First-principles data

formula, space group, functional, result, lab value
tetragonal MnMg3Se4, "P-4m2, no. 115", r2SCAN+rVV10, bulk elastic modulus 52 GPa, -
RbMnI3, P63/mmc, r2SCAN+U, calculated direct band gap 3.32 eV, -
Co3NiBeB3, Pm, DFT-PBEsol, cell volume per atom 7.8 Å^3/atom, -
hexagonal WTe2, "P6_3mc, no. 186", r2SCAN+D4, cell volume per atom 27.3 Å^3/atom, -
RbAl2TaTe6, P1, r2SCAN+rVV10, formation enthalpy -0.54 eV/atom, -
trigonal Ru2CoO6, "P-31m, no. 162", r2SCAN+U+rVV10, maximum local magnetic moment 2.45 μB; magnetisation μ_0M 0.37 T; energy of the lowest non-ferromagnetic order relative to the ferromagnetic state -135 meV per magnetic atom, -
Li2PdH6, Fm-3m, "PBEsol, harmonic", "minimum PBEsol ω_opt at Γ (< 0 if imaginary) 203 cm-1; highest zone-centre vibrational frequency in PBEsol neglecting LO–TO splitting 1979 cm-1; lowest phonon frequency at cell-doubling q-points (PBEsol, negative if imaginary) 74 cm-1; PBEsol frequency of the most unstable phonon mode (negative, or 0 if no mode is unstable) 0 cm-1; highest phonon frequency calculated with PBEsol 1983 cm-1; PBEsol mean phonon frequency ⟨ω⟩ 756 cm-1", -
orthorhombic PtZrGe, "Pnma, no. 62", DFT-r2SCAN, bulk elastic modulus 182 GPa, -
triclinic Mn6KO12, "P-1, no. 2", r2SCAN+U, formation enthalpy -1.88 eV/atom, -
rhombohedral RbIF6, "R-3, no. 148", DFT-PBE, cell volume per atom 19.4 Å^3/atom, -
zinc-blende ZnSe, F-43m, DFT-PBE, formation enthalpy -0.71 eV/atom, "formation enthalpy -39.1 kcal/mol (stilleite, 298 K)"
Ta4ReNiC4, P4/nmm, DFT-r2SCAN, magnetization M 0.00 Bohr magnetons per atom, -
orthorhombic In3Ni2Li3O8, "F222, no. 22", DFT-r2SCAN, formation enthalpy -1.73 eV/atom, -
Pt2C2O2Cl3, P-1, r2SCAN+D4, lattice energy (E_latt) 181.3 kJ/mol, -
rhombohedral CdHgTe2, "R32, no. 155", r2SCAN+rVV10, magnetization M 0.00 Bohr magnetons per atom, -
triclinic Se3S3Cl6, "P1, no. 1", r2SCAN+D4, ρ_calc 2.27 g/cm3; formation energy ΔE_cp relative to the most competing phases 260 meV atom⁻¹, -
monoclinic CrCO3, "P2_1/m, no. 11", r2SCAN+U, calculated band gap 1.92 eV, -
monoclinic PdLi2O3, "C2/m, no. 12", DD-r2SCANH with spin-orbit coupling, calculated band gap 3.39 eV, band gap 2.29 eV (UV-vis diffuse reflectance)
hexagonal NbEuB4, "P6/mmm, no. 191", DFT-r2SCAN, ρ_calc 7.41 g/cm3; formation energy ΔE_cp relative to the most competing phases 12 meV atom⁻¹; E_coh per atom 6.17 eV/atom; electronic density of states at the Fermi level N(E_F) 0.40 per eV per atom, -
vacancy-ordered double perovskite PtCs2I6, -, r2SCAN+rVV10, calculated band gap 0.56 eV, "band gap 1.3 eV (powder, experimental gap)"
tetragonal TiFeF7, "I4_122, no. 98", r2SCAN+U, max. AM spin splitting 0.04 eV; altermagnetic (AM) stabilisation energy ΔE = min(E_non-AM) − min(E_AM) 0.7 meV per magnetic atom, -
monoclinic CrSbF8, "C2/m, no. 12", r2SCAN+U, maximum local magnetic moment 2.39 μB; magnetisation μ_0M 0.00 T; energy of the lowest non-ferromagnetic order relative to the ferromagnetic state -14 meV per magnetic atom, -
RbNbI3, P63/mmc, r2SCAN+rVV10, calculated direct band gap 1.56 eV, -
orthorhombic AuK2As, "Cmcm, no. 63", DFT-PBE, cell volume per atom 30.8 Å^3/atom, -